DFT (PBE) gives MoO2 in Fm-3m (lattice fixed to that of RhO2) a net magnetization of 0.67 Bohr magnetons per atom. DFT (PBEsol) gives ordered Ge0.6Si0.4 in R-3m a lattice parameter a of 3.937 Å, a unit-cell edge length c of 48.20 Å, a density of 4.221 g/cm^3, a mean nearest-neighbour (NN) spacing of 2.402 Å, a shortest center-to-vertex distance in the Si coordination polyhedron of 2.390 Å and a first-shell Si bond distance (max.) of 2.407 Å. DFT (PBE) gives TiTaNb2 in Pmmm a N(E) within ~0.2 eV of EF of 1.680 states/eV per atom and a mean carrier speed at the Fermi energy of 3.969 10⁵ m/s. DFT (PBE) predicts that ordered NiSi0.25Ge0.75 in Pm (uniaxial strain ε = +0.5% along [100]) has a first-shell Ge bond distance (max.) of 2.843 Å and an average strain perpendicular to the loading direction of -0.174 %. DFT (PBEsol) gives Sn2Si3C4Ge in R3m (biaxially strained by -0.5% in the (0001) plane) a lattice parameter a of 3.400 Å, a unit-cell edge length c of 42.78 Å, a density of 5.146 g/cm^3, a mean nearest-neighbour (NN) spacing of 1.992 Å, a shortest center-to-vertex distance in the Ge coordination polyhedron of 2.256 Å and a first-shell Ge bond distance (max.) of 2.256 Å. DFT (PBEsol) predicts that CuGaSSe in Cc has a first-shell Ga bond distance (max.) of 2.421 Å. PET-OMat-S (machine-learned potential) gives Lu2Pd2Sn in P4/mbm a c44 of 47.48 GPa, a Poisson's ratio (Hill) of 0.323, a polycrystalline P-wave velocity of 3.616 km/s, a vt (polycrystal) of 1.851 km/s and a Debye temperature from elastic constants of 223.4 K. PBE+D3 predicts that CeHgSn in P63mc has a N(E) within ~0.2 eV of EF of 2.681 states/eV per atom, a near-EF spin polarization of 69.33 % and a maximum local spin moment of 0.794 μB. DFT (PBEsol) predicts that Cs2Pt3S2Se2 in Fmm2 has a first-shell Pt bond distance (max.) of 2.466 Å. PBE+U predicts that Ca2FeCoO5 in Cc has a heat of formation of -2.34 eV per atom. PBE+D3 gives AlB3P4 in Pmm2 (under an applied pressure of 1 GPa) a theoretical bandgap energy of 0.00 eV. DFT (PBEsol) predicts that WMo2N3 in P-6m2 (-2% uniaxial strain along [0001]) has an average strain perpendicular to the loading direction of 0.589 %. DFT (PBE) gives CuInW2O8 in P2 (+2% uniaxial strain along [001]) a strain energy of 2.418 meV atom⁻¹ and a uniaxial stress (+ tensile, − compressive) of 3.245 GPa. MACE-MPA-0 (machine-learned potential) predicts that BeHgZn2Te4 in Pm (+4.5% biaxial strain in the (001) plane, other dimensions held) has a strain energy of 36.13 meV atom⁻¹ and an average in-plane stress (tensile positive) of 3.885 GPa. DFT (PBE) gives Ti2Rh3Co3 in P-4m2 (biaxially strained by +1% in the (001) plane) a lattice parameter a of 3.755 Å, a unit-cell edge length c of 7.395 Å, a density of 9.255 g/cm^3, a mean nearest-neighbour (NN) spacing of 2.605 Å, a shortest center-to-vertex distance in the Ti coordination polyhedron of 2.588 Å and a first-shell Ti bond distance (max.) of 2.683 Å. DFT-LDA gives InTaO4 in P-4m2 a cell volume per atom of 10.8 Å³/atom. Measurements on InTaO4 (P2/c) find a volume of 11.98 Å³/atom (diffraction). DFT (PBEsol) gives a 2D form of HfO2 (biaxially strained in plane by +2.4%) a strain energy of 21.45 meV atom⁻¹ and a mean in-plane stress (σxx + σyy)/2 (negative in compression) of 4.562 N/m. DFT-LDA predicts that Sr2SnRuO6 in P4/mmm has a net magnetization of 0.00 Bohr magnetons per atom. r2SCAN meta-GGA predicts that B-type Gd2O3 (biaxially strained by -1.2% in the (001) plane) has a net magnetization of 2.80 Bohr magnetons per atom. GW (G0W0 from PBEsol) predicts that RbKTiCl6 in F-43m has a theoretical minimum direct band gap of 4.713 eV. DFT (PBEsol) gives InGa2PBi2 in I-4m2 a density of 6.656 g/cm^3, a mean nearest-neighbour (NN) spacing of 2.617 Å, a lattice parameter a of 4.320 Å, a unit-cell edge length c of 18.80 Å and an average nearest-neighbor distance at the 4-coordinate Bi site of 2.774 Å. LAK gives RbCuF3 in Pm-3m a N(E) within ~0.4 eV of EF of 0.369 states/eV per atom. DFT-LDA gives ordered Sn0.25Si0.75C in P-43m a cell volume per atom of 11.3 Å³/atom. PBE+D3(BJ) gives ordered In0.5Ga0.5Te in P-6m2 a lowest optical-branch frequency at the BZ center (negative for an imaginary mode) of 20.06 1/cm.